Simulation summary

Formula	Symmetry	System	measured	Functional	Remark	Result
Mo2Al3	#139	-	-	MACE-MPA-0 (machine-learned potential)	-	volume 15.6 Å3/atom
Y2PtZnO6	#148	-	-	LAK	doubtful: it includes the strain energy of another functional's geometry	ΔH_f -2.48 eV atom⁻¹
Ag2MgGeSe3Te	#8	-	-	PET-OMat-S (machine-learned potential)	-	ΔH_f -0.40 eV atom⁻¹
Fe2Ga2O5	#164	spin-polarized, FM	-	r²SCAN+rVV10	-	total magnetic moment per atom 0.91 μB/atom
FePd6Pt	#123	-	-	PET-OMat-S (machine-learned potential)	without LO-TO splitting	highest phonon wavenumber at q = 0 (without LO–TO splitting) 213 1/cm
Cd5SSeTe3	#8	-	-	Stillinger-Weber (force field)	without LO-TO splitting	highest phonon wavenumber at q = 0 (without LO–TO splitting) 343 1/cm
TaCrAl6	#123	-	-	TM	-	near-Fermi-level density of states (DOS, window half-width ≈ 0.2 eV) 0.235 states/eV per atom; near-E_F spin polarization -17.38 %; maximum atom-resolved spin moment 1.652 μB
W2Ta2S5Te3	#156	-	-	r²SCAN+rVV10	-	near-Fermi-level density of states (DOS, window half-width ≈ 0.4 eV) 0.429 states/eV per atom
Ni3Fe	#139	cell parameters taken from Ni3Al	unstrained Ni3Fe (Cu3Au type, Pm-3m): ordered moment 2.99 μB (for Fe, ordered state)	optB86b-vdW	-	mean magnitude of the group velocity on the Fermi surface 2.344 10⁵ m/s; near-E_F spin polarization -67.65 %; maximum atom-resolved spin moment 2.793 μB
CsKNa2Cd4P4	I4mm	-	-	M06-SX	-	theoretical band-gap energy 0.84 eV
CaCdC2O6	#148	-	-	PBE0-1/3	-	theoretical band-gap energy 7.17 eV
wurtzite cadmium telluride	#186	sheared by +4.5% between the [0001] and [11-20] axes	unstrained CdTe (phase not stated): electron mass 0.096 m_e (zone-centre band edge, estimated for 0 K)	GLLB-SC	-	electron band mass 0.08 m_0
Ti3SiB	#63	cell parameters taken from Ti3SiC	-	optPBE-vdW	-	theoretical band-gap energy 0.00 eV
Pb3Ge6C	#160	cell parameters taken from Sn3Ge6C	-	PBEsol	-	nearest-neighbor distance averaged over all atoms 2.420 Å; average distance from the Pb site to its first coordination shell 2.674 Å
LiH3O2	#12	-	-	r²SCANh	-	theoretical band-gap energy 6.50 eV
LiCa2AgCl6	#146	external pressure of 1 GPa	-	PBEsol	-	median optical transition energy 8.777 eV
Cu2Se3	#166	-	-	r²SCAN+D3(BJ)	-	near-Fermi-level density of states (DOS, window half-width ≈ 0.2 eV) 0.552 states/eV per atom
BaMgPb	#129	-	-	PET-OMat-S (machine-learned potential)	-	c44 13.18 GPa; VRH Poisson's ratio 0.226; longitudinal wave speed c_L in a polycrystal 2.857 km/s; S-wave velocity of the polycrystalline material 1.700 km/s; θ_D from elastic constants 171.3 K
Ni3Co2	Cmmm	-	-	PET-OMat-S (machine-learned potential)	-	ΔH_f 0.08 eV atom⁻¹
AgInTeS	I212121	+2% uniaxial strain along [100]	-	PBEsol+D3(BJ)	-	strain energy 0.640 meV per atom; uniaxial stress σ (positive in tension) 0.406 GPa
CH8N4O4Te	#2	(100) biaxial strain, ε = -1%	-	r²SCAN+D3(BJ)	-	unit cell dimension a 6.932 Å; b lattice parameter 6.931 Å; c-axis lattice parameter 7.720 Å; calculated density 2.708 g/cm³; nearest-neighbor distance averaged over all atoms 1.239 Å; shortest N nearest-neighbour distance 1.010 Å
Ba4PtAu	#12	-	-	MACE-MPA-0 (machine-learned potential)	-	volume 49.3 Å3/atom
RhFe7	Fm-3m	-	-	r²SCAN-L	-	total magnetic moment per atom 2.48 μB/atom
chromium nitride	#139	-2% [100] uniaxial strain	unstrained CrN (Fm-3m): volume 8.92 Å³/atom (diffraction)	MACE-MPA-0 (machine-learned potential)	-	volume 8.6 Å3/atom